GFN1-xTB (tight binding) predicts that B4N3P (P-6m2, #187) (remark: doubtful: it relaxed to a cell whose proportions differ from the given one's by over 8%) has a V/N of 10 Å³ per atom.
DFT (PBEsol) predicts that TiVSi4 (Amm2, #38) (biaxially strained by +2.4% in the (010) plane) has a V/N of 14 Å³ per atom.
DFT (PBE) predicts that Ti3VO8 (P-4m2, #115) (+0.8% [001] uniaxial strain) has a V/N of 12 Å³ per atom.
r2SCAN meta-GGA gives alpha-sodium disulfide a V/N of 22 Å³ per atom. When NaS (R-3m) is measured, the volume is 26.23 Å³/atom (diffraction).
PET-MAD-S 1.6 (machine-learned potential) gives InAl2BAs4 (R3m, #160) a V/N of 22 Å³ per atom.
CHGNet 0.3.0 (machine-learned potential) gives PrFeNi4 (P-6m2) a V/N of 14 Å³ per atom.
GFN1-xTB (tight binding) predicts that bct Sn (I4/mmm) (started as Immm) has a V/N of 20 Å³ per atom. In the lab, Sn (I4/mmm) shows a volume of 29.51 Å³/atom (diffraction).
SevenNet-l3i5 (machine-learned potential) gives B20 PtAl (P213) a V/N of 15 Å³ per atom.